[DFT-r2SCAN] Sn2Si7C in P1: formation energy = 0.26 eV per atom
[DFT-PBEsol] omega-phase titanium, P = 4 GPa: lowest optical phonon at the zone centre (negative if imaginary) = 139.5 cm⁻¹
[DFT-PBEsol] SnWTe8 in P422 (remark: doubtful: it includes the strain energy of another functional's geometry): formation energy = 0.07 eV per atom
[r²SCAN+D3(BJ)] InAlAsSb in P3m1 (remark: doubtful: it includes the strain energy of another functional's geometry): formation energy = -0.31 eV per atom
[DFT-r2SCAN] RbLiVO3 (rubidium lithium vanadium oxide) in Cmcm: largest spin moment on one atom = 1.030 μB
[PET-OMat-S (machine-learned potential)] fcc elemental iron in Fm-3m (remark: not the ground state): bulk modulus = 105 GPa; vs experimental value: bulk modulus 127 GPa (fcc, zero-pressure value from linear pressure fit, synchrotron X-ray diffraction)
[PET-OMat-S (machine-learned potential)] HgSiNP in P3m1, under uniaxial strain of -1.5% in the [11-20] direction: volume = 17.6 Å³ per atom
[PBE+U] GeMn3CoO7 in P63: largest spin moment on one atom = 4.480 μB
[GW (G0W0@PBE)] ordered Sn0.5Ge0.5O2 in Cmmm, (001) plane strained biaxially by +3%: computed smallest direct gap = 2.319 eV
[MACE-MPA-0 (machine-learned potential)] Sr3O2S in P-3m1: shear modulus (Hill average) = 38.55 GPa, Young's modulus (Hill average) = 96.57 GPa, elastic constant C11 = 113.0 GPa, elastic constant C12 = 42.48 GPa, elastic constant C13 = 39.58 GPa, elastic constant C33 = 116.4 GPa
[MEAM (force field)] Co-Al compound CoAl3 in Pm-3m, under uniaxial strain of -3% in the [111] direction: energy relative to the unstrained cell = 6.784 meV/atom, uniaxial stress, positive in tension = -5.179 GPa
[MACE-MPA-0 (machine-learned potential)] ordered Hf0.25Ti0.75Si in P21/m, -2.25% uniaxial deformation along [100], cell otherwise fixed: energy relative to the unstrained cell = 7.411 meV/atom, uniaxial stress, positive in tension = -7.009 GPa
[PBE+U] Cr2W2O9 (chromium tungsten oxide) in Fddd: formation energy = -2.08 eV per atom
[PET-OMAD-S (machine-learned potential)] K4ZnBiAs (potassium zinc bismuth arsenide) in R3m, (10-10)-plane biaxial strain: +1%, cell clamped out of plane: energy relative to the unstrained cell = 0.796 meV/atom, mean in-plane stress, positive in tension = 0.314 GPa
[DFT-r2SCAN] ordered Ta0.5Nb0.5N in Cm, (010) plane strained biaxially by -1%: lattice constant a = 16.72 Å, lattice constant b = 3.278 Å, lattice constant c = 5.627 Å, density = 9.754 g/cm³, mean distance to the nearest neighbour = 2.050 Å, shortest distance from Nb to its first shell of neighbours = 2.037 Å
[PBE0@PBE] ordered Mg0.5Zn0.5O in Pmn21: computed smallest direct gap = 4.189 eV; vs experimental value: Mg0.5Zn0.5O (alloy, P63mc): band gap 4.5 eV (film)